PBE+D3(BJ)-ATM run on orthorhombic GaMoMg14 in Amm2 (remark: doubtful: it includes the strain energy of another functional's geometry) finished: ΔEf = 0.08 eV atom⁻¹
MS2 run on T2-V5B2Si (remark: doubtful: it includes the strain energy of another functional's geometry) finished: ΔEf = -0.68 eV atom⁻¹
DFT (LDA) run on monoclinic Ru2IrTiSi4 in Pm (remark: doubtful: it includes the strain energy of another functional's geometry) finished: ΔEf = -0.53 eV atom⁻¹
PET-MAD-S 1.6+D3(BJ) (machine-learned potential) run on ε-indium(II) selenide finished: ΔEf = -0.67 eV atom⁻¹; vs measured: InSe (rhombohedral, R3m): formation enthalpy -118 kJ/mol (298 K)
DFT-PBEsol run on zinc-blende magnesium telluride finished: ΔEf = -0.82 eV atom⁻¹; vs measured: MgTe (P63mc): formation enthalpy -208 kJ/mol, or -1.08 eV/atom (powder, tabulated experimental enthalpy)
BLYP run on triclinic Pb3PtP2 in P1 (remark: doubtful: it includes the strain energy of another functional's geometry) finished: ΔEf = -0.02 eV atom⁻¹
DFT-PBE run on orthorhombic Zr2LaNaO6 in Pmma, Pmma order with 33% unlike pairs finished: ΔEf = -3.23 eV atom⁻¹
DFT (LDA) run on monoclinic Ga4O3 in P2_1/m finished: ΔEf = -1.24 eV atom⁻¹
DFT-PBE run on CoAgMgSb in Pmn21 finished: ΔEf = 0.04 eV atom⁻¹
PW91 run on Li2BiSbF12 in P-1 (remark: doubtful: it includes the strain energy of another functional's geometry) finished: ΔEf = -2.34 eV atom⁻¹
LAK run on orthorhombic Zr2HfPb3O9 in Cmmm (remark: doubtful: it includes the strain energy of another functional's geometry) finished: ΔEf = -2.84 eV atom⁻¹
PET-OMAD-S (machine-learned potential) run on orthorhombic AlGaHf2 in Cmmm finished: ΔEf = -0.42 eV atom⁻¹
DFT (LDA) run on orthorhombic Ge2CO6 in C222 finished: ΔEf = -1.51 eV atom⁻¹
LAK run on Ta3NbCo8 in R3m, spins ferromagnetic (remark: doubtful: it includes the strain energy of another functional's geometry) finished: ΔEf = 0.04 eV atom⁻¹
r2SCAN+rVV10 run on hexagonal LiB (lithium monoboride) in P6_3/mmc finished: ΔEf = -0.22 eV atom⁻¹
PET-OMat-S (machine-learned potential) run on ZnTe in R3m finished: ΔEf = -0.48 eV atom⁻¹; vs measured: ZnTe (F-43m): formation enthalpy -0.6177 eV/atom (experimental value from handbooks)
DFT-PBEsol run on monoclinic Al2Sc3N5 in C2/m finished: ΔEf = -1.72 eV atom⁻¹
DFT-r2SCAN run on cubic perovskite lead(II) titanate, started as Pm-3m (remark: doubtful: it includes the strain energy of another functional's geometry) finished: ΔEf = -2.56 eV atom⁻¹; vs measured: PbTiO3 (tetragonal, P4mm): formation enthalpy -1145.2 kJ/mol (298 K)
DFT-PBEsol run on AgAlO2 in P3m1 finished: ΔEf = -1.60 eV atom⁻¹
DFT-r2SCAN run on orthorhombic LaNiC2 (lanthanum nickel dicarbide) in Amm2 (remark: doubtful: it includes the strain energy of another functional's geometry) finished: ΔEf = -0.41 eV atom⁻¹
DFT-r2SCAN run on cubic AlY3P4 in Pm-3m finished: ΔEf = -1.35 eV atom⁻¹
DFT-PBEsol run on orthorhombic BAl2As2Sb in Imm2 finished: ΔEf = -0.09 eV atom⁻¹
DFT-PBE run on hexagonal Lu3NTe3 in P-62m finished: ΔEf = -1.28 eV atom⁻¹
DFT (LDA) run on trigonal ZnHgS2 in P3m1, P3m1 order with 12% unlike pairs (remark: doubtful: it includes the strain energy of another functional's geometry) finished: ΔEf = -0.55 eV atom⁻¹